DFT (PBEsol) gives NaAgTiF6 (P-31c) (compare: mixture) a volume in PBEsol of 14.43 Å³ per atom and a formation energy in PBEsol of -2.732 eV per atom.
DFT (r2SCAN) predicts that LiSc2Rh5B2 (P4/mmm) has a formation energy of -0.73 eV per atom.
DFT (r2SCAN) gives Ti4MoSi2B (Fmmm) a formation energy of -0.72 eV per atom.
the learned potential PET-MAD, at its own relaxed structure and not DFT's gives RbAlSi3O8 (P1) a volume in a learned potential, at its own relaxed structure of 16.26 Å³ per atom, a formation energy in a learned potential, at its own relaxed structures of -3.009 eV per atom and an energy above rivals in a learned potential, at its own relaxed structures of 40 meV per atom.
r²SCAN+U gives Cs4Fe3O6(O2)3 (P-1) a density of 3.91 g/cm³, an energy above competing phases of 52 meV/atom and a states at Fermi level of 0.28 per eV per atom.
r²SCAN+U+rVV10 gives MoOCl3 (P-42_1m) a volume of 22.3 Å³ per atom.
DFT (r2SCAN) predicts that Sc6Be16Ge7 (Fm-3m) has a formation energy of -0.06 eV per atom.
DFT (r2SCAN) gives MnIr(CN)3 (Cmcm) a volume of 14.3 Å³ per atom.
DFT (PBE) gives BaZnF4 (I4/mcm) a volume of 17.2 Å³ per atom. In experiments on BaZnF4 (Cmc21), the volume is 14.85 Å³/atom (295 K, diffraction).
r²SCAN+rVV10 gives RbGd3O4F2 (P2_1/m) a volume of 15.9 Å³ per atom.
r²SCAN+U predicts that MnO3 (P4/mmm) has a density of 3.46 g/cm³, an energy above competing phases of 722 meV/atom and a states at Fermi level of 0.40 per eV per atom.
DFT (PBE) gives ErMg2 (P6_3/mmc) a volume of 25.5 Å³ per atom. Experiment gives it a volume of 25.20 Å³/atom (diffraction).
DFT (r2SCAN) predicts that Lu2CdTiO6 (Cm) has a formation energy of -3.14 eV per atom.
r²SCAN+rVV10 gives B2P3 (Cm) a net magnetic moment of 0.00 μB per atom.
hybrid DFT (HSE06) gives LiBeN (Pnma) a calculated band gap of 2.86 eV.
G0W0 from r²SCAN, before the exciton gives Ca2WPN5 (Pmc2_1) a calculated band gap by G0W0, before the exciton of 1.80 eV.
DFT (r2SCAN) gives Ba3ZnAl2Si3 (P-62m) a largest atomic moment of 0.04 μB, a magnetisation of 0.02 T, a size of the spin polarisation at Fermi level of 22 % and a lead of parallel spins over the best other order of 15 meV per magnetic atom.
r²SCAN+rVV10 predicts that Cu3Cl4 (I-42m) has a shear modulus of 10 GPa and a Young's modulus of 28 GPa.
DFT (PBE) gives Tl2Sn2S5 (C2/c) a net magnetic moment of 0.00 μB per atom.
DFT (PBE) predicts that EuNi2As2 (P4/nmm) has a volume of 16.9 Å³ per atom.
DFT (r2SCAN) gives RbCu3O4 (P4/mmm) a volume of 16.1 Å³ per atom.
r²SCAN+rVV10 predicts that RbYSe2 (R-3m) has an energy to give off solid Se of 4.09 eV per Se atom and a mass that the first step gives off as Se of 47.5 %.
DFT (r2SCAN) gives LaPtSb2 (P4/nmm) a density of 9.17 g/cm³, an energy above competing phases of 130 meV/atom, a cohesive energy of 4.63 eV/atom and a states at Fermi level of 0.73 per eV per atom.
PET-MAD scaled to r²SCAN, in a cluster expansion on structures that the potential relaxed and DFT didn't predicts that Y2ZnPbBi (P6_3/mmc) (pair: Bi Pb) (remark: or higher) has a disordering temperature by a learned potential's cluster expansion, scaled to DFT of 4000 K and a temperature of full disorder by a learned potential's cluster expansion, scaled to DFT of 4000 K.
DFT (r2SCAN) predicts that Mo4NiH5 (I4/m) has a calculated band gap of 0.00 eV.
DFT (r2SCAN) gives Cu3Fe2AlO6 (C2/m) a largest atomic moment of 3.87 μB, a magnetisation of 0.00 T and a lead of parallel spins over the best other order of -22 meV per magnetic atom.
r²SCAN+rVV10 gives Hf5Sn2S12 (C2/m) a volume of 23.5 Å³ per atom.
hybrid DFT (HSE06) predicts that Bi2GaAlO6 (Cm) has a calculated band gap of 3.22 eV.
r²SCAN+U+rVV10 predicts that WHI2 (Cmcm) has a net magnetic moment of 0.00 μB per atom.
r²SCAN+rVV10 gives Pb4SiO4Br4 (P2_1/c) a density of 6.80 g/cm³, an energy above competing phases of -9 meV/atom and a cohesive energy of 4.30 eV/atom.
DFT (PBE) gives Heusler Au2ZrIn (Fm-3m) a formation energy of -0.47 eV per atom.
DFT (r2SCAN) gives orthorhombic YF3 (Pnma) a formation energy of -4.49 eV per atom. Measurements on it find a formation enthalpy of -1718.8 kJ/mol (298 K).